formula	symmetry	case	method	computed band gap [eV]	experimental value
AlBN2	R3m	at 1.5 GPa	mTASK	4.60	-
CsBiSTe	R3m	-	GW (G0W0@r2SCAN)	2.09	-
O₂S₂Sb₄SeTe	Cm, No. 8	uniaxial [010] strain of -1%	GW (G0W0@r2SCAN)	1.19	-
CaNi₂P₂	Fmmm, No. 69	keeping the SmNi₂P₂ lattice	HSEsol	0.00	-
Ag2ZnBr4	I-4	on the lattice of Ag2ZnCl4	HSE06	3.31	-
GePtZr	F-43m, No. 216	under 4.5 GPa pressure	DD-r2SCANH	1.64	-
CuSi	Immm, No. 71	-	HSEsol	0.00	-
CsI₆In₂La	R3, No. 146	under biaxial strain of +0.8% in the (0001) plane	r²SCAN	2.41	-
BeBr₃IZn	P1, No. 1	-	HISS+SOC	5.28	-
KYS2	P-3m1	-	HSE06	3.44	KYS2 (R-3m): optical gap 4.01 eV (at room temperature, from photoluminescence excitation spectra, on an Eu-doped single crystal)
Cd₃Se₄Sn	I-42m, No. 121	+2% [100] uniaxial strain, lateral dimensions fixed	HSEsol	1.51	-
GaInTe₅	I-4, No. 82	-	DD-PBE0	1.40	-
β-Si3N4	P63/m	-2.25% uniaxial strain along [11-20], other dimensions held	GFN1-xTB (tight binding)	5.10	unstrained Si3N4 (γ, spinel, Fd-3m): band gap 5.05 eV
AlO₆Sr₂Zr	Fm-3m, No. 225	-	HSE12+SOC	0.00	-
C₂MgN₂S₂	P2₁/c, No. 14	keeping the C₂HgN₂S₂ lattice	r2SCAN+D3(BJ)	3.25	-
CaCsP	P4/nmm, No. 129	+1% (001) biaxial strain, out-of-plane dimension fixed	HSE06	2.37	-